First-principles data

With LDA, we obtain for HgPb3Se2Te2 (space group R3m, rhombohedral) an electron effective mass of 0.15 m_e.

Calculations on ordered Cd0.5Zn0.5PbO2 (space group Imm2, orthorhombic) with HSE06 yield a calculated min. direct gap of 2.522 eV.

With rVV10, we obtain for C26H26S2 (space group P-1, triclinic) (remark: doubtful) an electron effective mass of 3.28 m_e.

With HSE06, we obtain for NiCuAl2 (space group P4/mmm, tetragonal) a DOS near EF (about ±0.2 eV) of 0.174 states/eV per atom and a mean carrier speed at the Fermi energy of 12.95 10⁵ m/s.

With optPBE-vdW, we obtain for Co6GaAl5 (space group Cmmm, orthorhombic) (ε_biax = +1% in the (001) plane, all other strains zero) a DOS near EF (about ±0.4 eV) of 0.534 states/eV per atom.

With r²SCAN+D3(BJ), we obtain for LuGa2Al2 (space group I4/mmm, tetragonal) (+2% isotropic strain within the (001) plane) a DOS near EF (about ±0.2 eV) of 0.442 states/eV per atom.

Calculations on ScMnGe (space group P4/nmm, tetragonal) with SevenNet-l3i5 (machine-learned potential) yield an isotropic shear modulus μ (Hill approximation) of 32.20 GPa, an aggregate Young's modulus Y (VRH) of 86.57 GPa, an energy relative to the P-62m phase of -2.13 meV/atom, a VRH Poisson's ratio of 0.344, a vL (polycrystal) of 4.904 km/s and a vt (polycrystal) of 2.389 km/s.

With PBEsol+SOC, we obtain for Mn2N (space group P-31m, trigonal) (all spins aligned parallel) a maximum spin magnetic moment on a single atom of 1.815 μ_B and a largest absolute orbital contribution to an atom's magnetic moment of 0.012 μ_B. In the lab, Mn2N (orthorhombic, Pbcn) shows an ordered moment of 1.6 μB (for Mn, 120 K).

With LDA, we obtain for γ-TiAl (space group P4/mmm, tetragonal) (+1.5% strain applied along the [110] axis) a DOS near EF (about ±0.2 eV) of 0.916 states/eV per atom, a mean carrier speed at the Fermi energy of 3.658 10⁵ m/s, a strain energy of 1.135 meV/atom and a stress along the uniaxial loading direction (positive for tension) of 1.698 GPa.

With r²SCAN, we obtain for LiMgPtAs (space group F-43m) an E_f of -0.6 eV atom⁻¹.

Calculations on Co2Se3 (space group P21/m, monoclinic) (uniaxial strain ∥ [001]: +1%, transverse dimensions constant) with PBEsol yield a DOS near EF (about ±0.2 eV) of 0.688 states/eV per atom, a strain energy of 0.594 meV/atom and a stress along the uniaxial loading direction (positive for tension) of 1.238 GPa.

Calculations on CAsF5N2OSe2 (space group P21/c, monoclinic) with r²SCAN+D3(BJ) yield a calculated band gap of 2.4 eV.

Calculations on Mn3AlTe6 (space group Pm, monoclinic) (under 3 GPa pressure) with HSE06 yield a calculated band gap of 0.0 eV.

Calculations on BaSrCo4P8 (space group P4/mmm) (+3% biaxial strain in the (001) plane, other dimensions held) with optB86b-vdW yield a DOS near EF (about ±0.4 eV) of 0.598 states/eV per atom and an average in-plane stress (tensile positive) of 6.605 GPa.

Calculations on Ca3SiO (space group Imma, orthorhombic) (uniaxial strain ∥ [100]: +2%, transverse dimensions constant) with evGW@r²SCAN yield a calculated min. direct gap of 0.926 eV. Experimentally, unstrained Ca3SiO (Imma) has a band gap of 0.87 eV (powder, diffuse reflectance).

With PBEsol, we obtain for SrCu3Si4O12 (space group Im-3, cubic) (remark: doubtful: two programs disagree under PBEsol) an incompressibility of 256 GPa.

Calculations on ordered In0.5Ga0.5AlO3 (space group Cm, monoclinic) with r²SCAN yield a calculated min. direct gap of 3.215 eV.

With HSE06, we obtain for SmSb2O4Cl (space group P4/mmm) a magnetic moment of 0.6 μ_B/atom.

With WC, we obtain for KNbS2 (space group P-6m2, hexagonal) a calculated band gap of 0.8 eV.

With r²SCAN, we obtain for V5Te4 (space group I4/m, tetragonal) (under 1.5 GPa pressure) (remark: doubtful) a DOS near EF (about ±0.2 eV) of 0.266 states/eV per atom, a DOS spin polarization near EF of 17.16 % and a maximum spin magnetic moment on a single atom of 2.381 μ_B.

With PBEsol, we obtain for LaHfBiO6 (space group P312, trigonal) a c33 of 131.8 GPa, a c44 of 55.21 GPa, a VRH Poisson's ratio of 0.328, a vL (polycrystal) of 4.964 km/s, a vt (polycrystal) of 2.514 km/s and an elastic Debye temperature θD of 340.6 K.

Calculations on a 2D sheet of ordered In0.5Ga0.5S0.5Se0.5 with r²SCAN yield an electron effective mass of 0.31 m_e.

With HSE06+D3, we obtain for C4H4O2 (space group P-1) an a-axis lattice constant of 4.958 Å, a unit cell dimension b of 6.911 Å, a lattice parameter c of 7.032 Å, a mass density of 1.371 g/cc, a mean nearest-neighbor separation of 1.127 Å and a distance from oxygen to the closest atom in its first coordination shell of 1.012 Å. Experimentally, it has a = 5.016, b = 6.926, c = 7.084 Å (single crystal, 118 K, single-crystal X-ray diffraction, on the paper's own axes).

With r²SCAN, we obtain for ScHOSe (space group P21/m) a harmonic mean of the directional hole effective masses of 0.667 m_e, an isotropic shear modulus μ (Hill approximation) of 33.10 GPa, an aggregate Young's modulus Y (VRH) of 87.02 GPa, a VRH Poisson's ratio of 0.315 and a vL (polycrystal) of 5.486 km/s.